Computed values

| crystal | symmetry | case | functional | remark | average volume per atom [Å3/atom] | experiment |
|---|---|---|---|---|---|---|
| ordered Zn$_{0.25}$Cd$_{0.75}$Te | P-43m, #215 | -3.6% uniaxial strain along [110] | MACE-MPA-0 (machine-learned potential) | - | 34.4 | - |
| Ba$_2$PbNbO$_6$ | P4/mmm, #123 | - | DFT-r2SCAN | - | 15.7 | - |
| Cd$_6$S$_5$Te | P3m1, #156 | - | SevenNet-l3i5 (machine-learned potential) | - | 27.7 | - |
| Cu2CoSnS4 | Fmm2 | +3% uniaxial strain along [010] | DFT-PBEsol | - | 18.9 | unstrained Cu2CoSnS4 (I-42m): volume = 19.63 Å³/atom (diffraction) |
| Cu$_7$In$_3$ | C2, #5 | -1% uniaxial strain along [010] | PET-OMAD-S (machine-learned potential) | - | 14.2 | unstrained Cu7In3 (P-1): volume = 14.67 Å³/atom (diffraction) |
| Li6Mn2O7 | C2/m | - | PBE+U | - | 8.8 | - |
| SbBN2 | R3m | -1.6% biaxial strain in the (0001) plane | DFT-PBEsol | - | 10.2 | - |
| MnFePd$_2$ | P4/mmm, #123 | - | DFT-PBE | not the ground state | 14.5 | - |
| Sn8C5Ge3 | Pm | at 10 GPa | DFT-r2SCAN | - | 17.4 | - |
| β-NaFeO2-type ZnGeN$_2$ | - | - | PET-MAD-S 1.6+D3(BJ) (machine-learned potential) | - | 11.2 | volume = 11.40 Å³/atom (diffraction) |
| ordered Ba$_{0.5}$Ca$_{0.5}$NbO$_3$ | P4/mmm, #123 | -0.75% biaxial strain in the (110) plane | DFT-PBEsol | - | 13.0 | - |
| 8H-SiC | - | +1.5% uniaxial strain along [11-20] | Tersoff (force field) | - | 10.5 | unstrained SiC (8-layer polytype, P63mc): volume = 10.34 Å³/atom (diffraction) |
| Zr$_4$CdAlC$_2$ | P-6m2, #187 | - | PET-OMAD-S (machine-learned potential) | - | 17.4 | - |
| W$_2$IrNi | Pmmm, #47 | - | PET-OMat-S (machine-learned potential) | - | 14.4 | - |
| ordered Sn$_{0.375}$Si$_{0.125}$Ge$_{0.5}$ | P3m1, #156 | - | DFT-PBE | - | 27.8 | - |
| WC-type NbN | P-6m2 | +1% biaxial strain in the (0001) plane | PET-MAD-S 1.6 (machine-learned potential) | - | 11.1 | unstrained NbN (P-6m2): volume = 10.44 Å³/atom (diffraction) |
| Mo$_2$ZrN$_3$ | P6$_3$/mmc, #194 | - | PET-MAD-S 1.6 (machine-learned potential) | - | 10.6 | - |
| hexagonal close-packed Al | - | - | PET-OMAD-S (machine-learned potential) | - | 16.3 | Al (Fm-3m): volume = 16.60 Å³/atom (diffraction) |
| zinc-blende InSb | F-43m, #216 | - | DFT-r2SCAN | - | 35.2 | volume = 34.12 Å³/atom (diffraction) |
| BaPbSr$_2$Hf$_4$O$_{12}$ | I4/mmm, #139 | - | PET-MAD-S 1.6+D3(BJ) (machine-learned potential) | - | 14.0 | - |
| Cu$_3$TeS$_3$Cl | R3m, #160 | -1.6% biaxial strain in the (10-10) plane | DFT-PBE | - | 20.3 | unstrained Cu3TeS3Cl (R3m): volume = 20.25 Å³/atom (diffraction) |
| LaNaOS | P4/nmm, #129 | - | DFT-PBE | - | 20.3 | - |
| PtS$_2$ | P6$_3$/mmc, #194 | - | DFT (LDA) | - | 16.9 | PtS2 (P-3m1): volume = 18.26 Å³/atom (diffraction) |
| rutile TiO2 | P42/mnm | -1.5% biaxial strain in the (001) plane | Buckingham (force field) | - | 9.9 | unstrained TiO2 (P42/mnm): volume = 10.38 Å³/atom (diffraction) |
| zinc-blende ZnSe | F-43m | +2% biaxial strain in the (111) plane | DFT-PBE | - | 24.3 | unstrained ZnSe (F-43m): volume = 22.76 Å³/atom (diffraction) |
| SnBiSbS$_4$ | R3m, #160 | - | rVV10 | - | 25.9 | - |
| MoPb$_2$ | P6$_4$22, #181 | -2.25% uniaxial strain along [1-100] | DFT (LDA) | - | 21.2 | - |
| Li3Au | Fm-3m | - | WC | - | 15.0 | volume = 15.64 Å³/atom (diffraction) |
| ordered Sn$_{0.25}$Si$_{0.25}$Ge$_{0.5}$ | P3m1, #156 | +2% biaxial strain in the (0001) plane | PET-OMAD-S (machine-learned potential) | - | 25.5 | - |
| Gd$_3$Mn$_4$Co$_7$B$_4$ | Cmmm, #65 | - | PBE+U | - | 12.5 | - |
| c-Si | - | - | WC | - | 20.1 | volume = 20.02 Å³/atom (diffraction) |
| Mn$_2$CoO$_3$ | P-3m1, #164 | - | DFT-PBEsol | - | 9.7 | - |